DFT results

With optB88-vdW, we obtain for AuTeI in P21/c a calculated minimum direct band gap of 0.89 eV. Experimentally, it has an optical gap of 0.9 eV (approximate value, spectral reflectance).

With vdW-DF-cx, we obtain for VMoO5 in P4/n a calculated minimum direct band gap of 0.52 eV. In experiments on it, the band gap is 1.6 eV (photoacoustic spectroscopy).

With G0W0@r²SCAN, plus r²SCAN's shift by spin-orbit coupling, we obtain for 1T-PtS2 (on the r2SCAN+rVV10 structure) a calculated minimum direct band gap of 1.53 eV.

With PBE0, we obtain for KInS2 in C2/c a calculated minimum direct band gap of 3.90 eV.